Computed values

compound, space group, experiment, functional, remark, bulk modulus divided by modulus of rigidity, longitudinal speed of sound [km s⁻¹], transverse speed of sound [km s⁻¹], Debye velocity [km s⁻¹], characteristic Debye temperature Θ [K], minimum lattice thermal conductivity κ_min [W m-1 K-1]
alpha-LiAlH4, "P21/c, no. 14", -, DFT-r2SCAN, -, 1.43, 5.57, 3.35, 3.71, 493, 1.4
C7H3AgN2O6, "P21/c, no. 14", -, r2SCAN+rVV10, -, 2.64, 3.74, 1.88, 2.10, 288, 0.88
InTaO4 (indium tantalum oxide), "Pnc2, no. 30", -, DFT-r2SCAN, -, 2.52, 5.81, 2.96, 3.32, 430, 1.2
V8N (vanadium nitride), "P42/mnm, no. 136", -, DFT-r2SCAN, "metallic, and in good metals electrons carry most of the heat", 3.29, 6.92, 3.22, 3.63, 467, 1.4
HfTaSe (hafnium tantalum selenide), "P4/nmm, no. 129", -, r2SCAN+rVV10, "metallic, and in good metals electrons carry most of the heat", 1.47, 3.50, 2.09, 2.31, 254, 0.58
Dy2(SO3)2(SO4)·2H2O, "C2/c, no. 15", -, DFT-r2SCAN, -, 1.92, 5.11, 2.83, 3.15, 414, 1.2
MnRh4CuIn2 intermetallic, "P4/mmm, no. 123", -, DFT-r2SCAN, "metallic, and in good metals electrons carry most of the heat", 2.69, 5.05, 2.52, 2.82, 341, 0.93
Fe2AlGe (iron aluminum germanide), "Fm-3m, no. 225", -, DFT-r2SCAN, "metallic, and in good metals electrons carry most of the heat", 1.10, 5.98, 3.83, 4.21, 551, 1.5
Ti2O3 (titanium oxide), "P-1, no. 2", "Ti2O3 (R-3c): Debye temperature = 674 K (calorimetric, specific heat); Ti2O3 (α-Al2O3 type, R-3c): longitudinal speed of sound = 8.523 km/s (300 K, Hill average of single-crystal constants, ultrasonic pulse), transverse speed of sound = 4.543 km/s (296 K, Hill average of single-crystal constants, ultrasonic pulse)", r2SCAN+U, -, 2.50, 7.93, 4.05, 4.54, 611, 1.8
BaBi2S4 (barium bismuth sulfide), "Cc, no. 9", -, r2SCAN+rVV10, -, 1.98, 2.80, 1.54, 1.72, 170, 0.36
AgSbSe, "Pnma, no. 62", -, r2SCAN+rVV10, -, 5.51, 3.13, 1.19, 1.36, 131, 0.33
Pd8Au2Sn intermetallic, "C2/m, no. 12", -, DFT-r2SCAN, "metallic, and in good metals electrons carry most of the heat", 3.82, 4.23, 1.86, 2.10, 250, 0.70
MoCoIr2 intermetallic, "Cmcm, no. 63", -, DFT-r2SCAN, "metallic, and in good metals electrons carry most of the heat", 2.00, 5.54, 3.04, 3.38, 422, 1.1
Ca2TeO5, C2/c, -, DFT-r2SCAN, -, 1.81, 6.40, 3.61, 4.02, 511, 1.4
Sc2B3C, Pmm2, -, DFT-r2SCAN, "metallic, and in good metals electrons carry most of the heat", 0.98, 11.4, 7.47, 8.18, 1152, 3.3
SrPd6As2 (strontium palladium arsenide), "P4/mmm, no. 123", -, DFT-r2SCAN, "metallic, and in good metals electrons carry most of the heat", 3.42, 3.49, 1.60, 1.80, 206, 0.55
Rb2PtI6 (rubidium platinum iodide), "Fm-3m, no. 225", -, r2SCAN+rVV10, -, 2.11, 2.22, 1.19, 1.33, 117, 0.22
Mn3GaC (manganese gallium carbide), "Pm-3m, no. 221", -, DFT-r2SCAN, "metallic, and in good metals electrons carry most of the heat", 1.66, 5.64, 3.26, 3.62, 463, 1.2
Ca2VN3, C2/c, -, DFT-r2SCAN, -, 1.87, 7.18, 4.01, 4.47, 552, 1.5
CaPd6Sb, P4/mmm, -, DFT-r2SCAN, "metallic, and in good metals electrons carry most of the heat", 2.94, 4.35, 2.11, 2.37, 276, 0.73
La2Au4GeBi, "P-3m1, no. 164", -, DFT-r2SCAN, "metallic, and in good metals electrons carry most of the heat", 5.17, 2.98, 1.17, 1.33, 137, 0.35
WPt2Ag, P4/mmm, -, DFT-r2SCAN, "metallic, and in good metals electrons carry most of the heat", 2.35, 4.29, 2.24, 2.50, 297, 0.78
Zr6NiP2 (zirconium nickel phosphide), "P-62m, no. 189", -, DFT-r2SCAN, "metallic, and in good metals electrons carry most of the heat", 1.81, 5.96, 3.36, 3.74, 420, 1.0
FePd6Cu2 intermetallic, "Fmmm, no. 69", -, DFT-r2SCAN, "metallic, and in good metals electrons carry most of the heat", 2.96, 4.87, 2.35, 2.64, 327, 0.92